Calculated properties

When a substitutional Zr impurity at the Ta site (ZrTa) (next to 12 Cr, 3 Hf and 1 Ta) in HfTa<sub>2</sub>Cr<sub>8</sub>Al (P3m1, no. 156) (sublattice concentration 1/6) is calculated with DFT-PBEsol, the substitution energy E<sub>sub</sub> is 0.42 eV.

When CaPb<sub>2</sub>O<sub>2</sub>Cl<sub>2</sub> (C2/m, no. 12) is calculated with r2SCAN+rVV10 (remark: doubtful), the hole conductivity effective mass (directional harmonic mean) is 3.015 m0.

Measurements on undoped K7NbAs4 (Pmn21) find a band gap of 1.8 eV. We ran DFT-HSE06 on a substitutional Sr impurity at the K site (SrK) (3-fold site) in K<sub>7</sub>NbAs<sub>4</sub> (Pmn2<sub>1</sub>, no. 31) (sublattice concentration 1/14) and found that its computed largest E<sub>g</sub> near the Fermi energy is 0.952 eV, its computed energy of the lowest unoccupied state relative to the highest occupied state is 0.512 eV, its total magnetization of the cell is 1 Bohr magnetons and its largest local magnetic moment (spin contribution) is 0.167 Bohr magnetons.

When a (110) film of Zr<sub>3</sub>Fe<sub>2</sub>Rh (approximately 9 Å thick, {110} in cubic notation, with nickel replacing the outermost iron) is calculated with DFT-r2SCAN (remark: doubtful), the WF is 3.78 eV.

When the ytterbium dibromide(010) surface (Pnnm, no. 58) (d<sub>slab</sub> = 13.5 Å) is calculated with DFT-PBEsol (remark: 4f levels left out), the computed lowest direct bandgap is 4.490 eV.

When a (101) film of SrNi<sub>2</sub>Ga<sub>2</sub> (~12 Å thick, indexed on the ordered crystal's axes, outermost Ga replaced by Si) is calculated with DFT-r2SCAN, the average DOS within approximately ±0.2 eV of the Fermi level is 0.505 states/eV per atom.

We ran DFT-r2SCAN on neutral H at an interstitial site (H<sub>i</sub>) in Fr<sub>2</sub>CuF<sub>6</sub> (Fm-3m, no. 225) (36-atom host supercell, chemical potentials taken from the elemental phases) (remark: doubtful: the cells may differ in a second way, such as a distortion that only some of them made, so their differences needn't come from the stated change) and found that its energy of formation is 1.87 eV.

When the WMo<sub>2</sub>Si<sub>6</sub>(001) surface (Fmmm, no. 69) (d<sub>slab</sub> = 6.8 Å) is calculated with HSE12+SOC, the WF is 4.19 eV.

Experimentally, undoped CdP2 (phase not stated) has a band gap of 1.93 eV (approximate). We ran DFT (LDA) on a substitutional Fe impurity at the Cd site (FeCd) in cadmium diphosphide (Pna2<sub>1</sub>, no. 33) (sublattice concentration 1/8) (remark: doubtful) and found that its computed largest E<sub>g</sub> near the Fermi energy is 0.257 eV.

We ran DFT-HSE06 on Nb<sub>4</sub>W<sub>3</sub>Mo<sub>2</sub> (P-3m1, no. 164) (remark: doubtful: it includes the strain energy of another functional's geometry) and found that its enthalpy of formation is -0.10 eV/atom.

When neutral Al on the Ga site (AlGa) in MnGaAlO<sub>4</sub> (Cmcm, no. 63) (calculated in a cell of 28 atoms) is calculated with DFT-r2SCAN (remark: not the ground state), the total magnetization of the cell is 20 Bohr magnetons and the largest local magnetic moment (spin contribution) is 4.441 Bohr magnetons.

We ran revTPSS on Au4In3Sn3 (P3m1) and found that its average DOS within approximately ±0.4 eV of the Fermi level is 0.336 states/eV per atom.